At the PET-OMat-S (machine-learned potential) level, AuCu3-type Pd3Sc shows a lowest zone-center optical phonon frequency (negative if imaginary) of 127.0 cm^-1.
According to SevenNet-0 (machine-learned potential), HfZr2SiO8 (space group Pmm2) has a lowest zone-center optical phonon frequency (negative if imaginary) of -255.3 cm^-1.
According to PBE, GaN has a lowest zone-center optical phonon frequency (negative if imaginary) of 136.5 cm^-1.
At the PET-MAD-S 1.6 (machine-learned potential) level, tetragonal BiGeSbSe4 (space group I-4m2, No. 119) shows a lowest zone-center optical phonon frequency (negative if imaginary) of -132.4 cm^-1.
At the EAM (force field) level, cubic MoTa (space group Pm-3m, No. 221) ((111) in-plane biaxial strain of +1.5%) shows a lowest zone-center optical phonon frequency (negative if imaginary) of 161.3 cm^-1.
At the SevenNet-0 (machine-learned potential) level, monoclinic Co5Mg3O8 (space group Pm, No. 6) (remark: not the ground state) shows a lowest zone-center optical phonon frequency (negative if imaginary) of 80.83 cm^-1.
Experiment gives unstrained S2Sn (P-3m1) an electronic permittivity of 5.7 (along c). At the PBE+D3(BJ) level, 4H-S2Sn ((0001) in-plane biaxial strain of -0.8%) shows a lowest zone-center optical phonon frequency (negative if imaginary) of 28.58 cm^-1 and an orientationally averaged electronic relative permittivity εr,∞ of 7.867.
According to PET-OMat-S (machine-learned potential), rhombohedral Co3In2 (space group R-3m, No. 166) has a lowest zone-center optical phonon frequency (negative if imaginary) of 70.62 cm^-1.
According to PET-MAD-S 1.6 (machine-learned potential), tetragonal Si3SrZn (space group I4mm, No. 107) has a lowest zone-center optical phonon frequency (negative if imaginary) of 96.45 cm^-1.
According to MACE-MPA-0+D3(BJ) (machine-learned potential), rhombohedral Al2LaO6Y (space group R32, No. 155) has a lowest zone-center optical phonon frequency (negative if imaginary) of -69.01 cm^-1.
According to PET-OMAD-S (machine-learned potential), rhombohedral C2HfTa (space group R-3m, No. 166) has a lowest zone-center optical phonon frequency (negative if imaginary) of 124.7 cm^-1.
At the PET-OMat-S (machine-learned potential) level, tetragonal Cl6PRbTi2 (space group P4/mmm, No. 123) shows a lowest zone-center optical phonon frequency (negative if imaginary) of 62.08 cm^-1.
At the PBEsol level, orthorhombic CaO4Se (space group Cmcm, No. 63) (in the unit cell of CaSO4) shows a lowest zone-center optical phonon frequency (negative if imaginary) of 32.71 cm^-1.
At the MACE-MPA-0 (machine-learned potential) level, cubic HfNbO6PbSn (space group F-43m, No. 216) shows a lowest zone-center optical phonon frequency (negative if imaginary) of -131.6 cm^-1.
At the PBE level, monoclinic ordered W0.25Mo0.75N (space group C2/m, No. 12) shows a lowest zone-center optical phonon frequency (negative if imaginary) of 55.95 cm^-1.
According to MACE-MPA-0 (machine-learned potential), GaAlS3 (space group R-3) has a lowest zone-center optical phonon frequency (negative if imaginary) of 68.72 cm^-1.
According to MACE-MPA-0 (machine-learned potential), GdY3Ni4Sb4 (space group P-43m) has a lowest zone-center optical phonon frequency (negative if imaginary) of 83.68 cm^-1.
At the SevenNet-0 (machine-learned potential) level, tetragonal Ca2HgO4Pd (space group P4/mmm, No. 123) shows a lowest zone-center optical phonon frequency (negative if imaginary) of -145.3 cm^-1.
At the MACE-MPA-0 (machine-learned potential) level, orthorhombic Ge2Pd3PtSi2 (space group Amm2, No. 38) shows a lowest zone-center optical phonon frequency (negative if imaginary) of 69.58 cm^-1.
At the rev-vdW-DF2 level, cubic O3SrTi (space group Pm-3m, No. 221) (remark: doubtful) shows a lowest zone-center optical phonon frequency (negative if imaginary) of -139.3 cm^-1.
According to EAM (force field), L10 FeNi (-1.6% strain applied along the [001] axis) has a lowest zone-center optical phonon frequency (negative if imaginary) of 207.9 cm^-1.
According to PBEsol, orthorhombic O6Pb2SnTi (space group Pmm2, No. 25) has a lowest zone-center optical phonon frequency (negative if imaginary) of -32.35 cm^-1.
According to LDA, trigonal Nb2W (space group P-3m1, No. 164) has a lowest zone-center optical phonon frequency (negative if imaginary) of 150.4 cm^-1.
At the LDA level, orthorhombic ordered TiSi0.5Ge0.5 (space group Pmmm, No. 47) shows a lowest zone-center optical phonon frequency (negative if imaginary) of 82.80 cm^-1.
According to PET-OMat-S (machine-learned potential), cubic AgCu2Ti (space group Fm-3m, No. 225) has a lowest zone-center optical phonon frequency (negative if imaginary) of 144.6 cm^-1.
According to PBE, monoclinic Ge2N8Si3Sn (space group Pm, No. 6) (+2.4% (010) biaxial strain, out-of-plane dimension fixed) has a lowest zone-center optical phonon frequency (negative if imaginary) of 93.25 cm^-1, an orientationally averaged electronic relative permittivity εr,∞ of 5.149 and a polarization-averaged long-wavelength refractive index of 2.269.
According to SevenNet-l3i5 (machine-learned potential), fluorite-type CoSi2 (space group Fm-3m, No. 225) has a lowest zone-center optical phonon frequency (negative if imaginary) of 286.1 cm^-1.
In experiments on La2O2S (P-3m1), the electronic permittivity is 4.67 and the refractive index is 2.21. At the PBE level, hexagonal La2O2S (space group P-3m1, No. 164) shows a lowest zone-center optical phonon frequency (negative if imaginary) of 100.0 cm^-1, an orientationally averaged electronic relative permittivity εr,∞ of 5.234, a polarization-averaged long-wavelength refractive index of 2.288 and a signed birefringence (nε − nω) of 0.015.
According to PET-OMat-S (machine-learned potential), HfO2 (space group P42/nmc) has a lowest zone-center optical phonon frequency (negative if imaginary) of 54.28 cm^-1.
According to PBEsol, orthorhombic GaInPSb (space group Pmm2, No. 25) ((001) in-plane biaxial strain of -1%) has a lowest zone-center optical phonon frequency (negative if imaginary) of 45.75 cm^-1.
At the r2SCAN level, wurtzite SZn (space group P63mc, No. 186) (+2.4% strain applied along the [11-20] axis) shows a lowest zone-center optical phonon frequency (negative if imaginary) of 71.63 cm^-1.
At the PBEsol level, ZrSiC2 (space group P3m1) (-1% biaxial strain in the (0001) plane) shows a lowest zone-center optical phonon frequency (negative if imaginary) of -26.69 cm^-1.